First-principles data

According to DFT (PBE), BaTiO3 (Amm2) has a computed widest gap near the Fermi level of 2.343 eV and a computed gap between filled and empty levels of 2.343 eV. When BaTiO3 (P4mm) is measured, the band gap is 3.3 eV (n-type).

At the DFT (PBE) level, m-HfO2 (010) (10.3-Å-thick slab) shows an ionization potential of 3.6 eV.

According to PBE+D3(BJ), an atomically thin sheet of HfSSe (P21/m) (2 monolayers) has a hole mass (harmonic mean over directions) of 0.211 m_e.

At the DFT (PBE) level, a neutral missing La atom (v_La) in LaNi2P2 (I4/mmm) (25-atom cell, μi = μi(pure element)) shows a defect formation energy of 4.1 eV.

At the DFT-LDA level, VSiC2 (11-20) (P3m1) (7.8-Å-thick slab) shows a density of states within about 0.2 eV of the Fermi level of 0.362 states/eV per atom.

At the DFT-LDA level, hexagonal Pd2Ge shows a volume of 14 Å³ per atom.

According to WC, α-Ga2O3 has a computed band gap of 2.7 eV. In experiments on it, the band gap is 5.1 eV (α, corundum).

At the PET-OMat-S (machine-learned potential) level, a sheet of Bi2SbGaTe6 (Cm) (1 layer) (remark: doubtful: it includes the strain energy of another functional's geometry) shows an energy of formation of -0.2 eV per atom.

According to DFT (PBEsol), MgGeN2 (11-20) (P3m1) (8.0-Å-thick slab) has a mean distance to the nearest neighbour of 1.856 Å, a distance between the film's outermost nuclei of 6.889 Å and a shortest distance between two atoms of 1.728 Å.

At the DFT (PBEsol) level, CrFe2 (10-10) (P-3m1) (6.9-Å-thick slab) shows a net moment of 1.3 μB per atom.

According to DFT-LDA, ZrTiSi4 (010) (Amm2) (3.6-Å-thick slab) has a work function of 4.3 eV.

According to vdW-DF-cx, InGaBi2 (001) (P-4m2) (9.6-Å-thick slab) has a work function of 4.5 eV.

At the WC level, BaSrZrTiO6 (F-43m) shows a mean electron mass of 0.57 electron masses.

According to WC, CdMg3S3Se (R3m) has a mean electron mass of 0.21 electron masses.

At the revPBE level, zinc-blende CdSe (110) (11.0-Å-thick slab) shows an electron affinity of 4.3 eV. Experimentally, CdSe (P63mc) has an electron affinity of 4.95 eV (approximate value).

At the PBE0 level, a neutral O interstitial (O_i) in Li2O (Fm-3m) (48-site supercell) shows a computed widest gap near the Fermi level of 6.751 eV and a computed gap between filled and empty levels of 6.751 eV. Experiment gives undoped Li2O (Fm-3m) a band gap of 8.0 eV.

According to DFT (r2SCAN), a neutral C vacancy (next to 2 Hf, 1 Nb and 3 Ti) in Hf2NbTi3C6 (C2/m) (24-atom cell) has a density of states within about 0.4 eV of the Fermi level of 0.242 states/eV per atom.

At the DFT (r2SCAN) level, a neutral Cu vacancy in Ag2CuAl2 (Immm) (35-atom cell) shows a density of states within about 0.4 eV of the Fermi level of 0.302 states/eV per atom.

According to HSE06@PBE, Pb8SSe3Te4 (C2/m) has a computed widest gap near the Fermi level of 0.772 eV and a computed gap between filled and empty levels of 0.772 eV.

According to HSE06@PBE, a neutral missing O atom (v_O) (site 5 of 6) in GaAlO3 (P1) (30-site supercell) has a computed widest gap near the Fermi level of 3.854 eV and a computed gap between filled and empty levels of 3.854 eV. In experiments on GaAlO3 (alloy, R-3c), the band gap is 6.45 eV (film, XPS energy-loss onset).

According to PET-OMat-S (machine-learned potential), substitutional Sb on the Zn site (Sb_Zn) in HgZnS2 (R3m) (1 in every 7 substituted) has a substitution energy of 2.0 eV.

At the DFT (PBEsol) level, HfGeSi4N8 (I-4) shows a highest zone-centre vibration of the computed cell of 931.8 cm⁻¹.

According to DFT (PBE), Bi2Sb2Se3Te3 (010) (Cm) (6.3-Å-thick slab) has an electron affinity of 4.7 eV.

At the DFT (PBEsol) level, the (111) surface of L12 MnNi3 (Pm-3m) (8.1 Å film) shows a work function of 4.9 eV.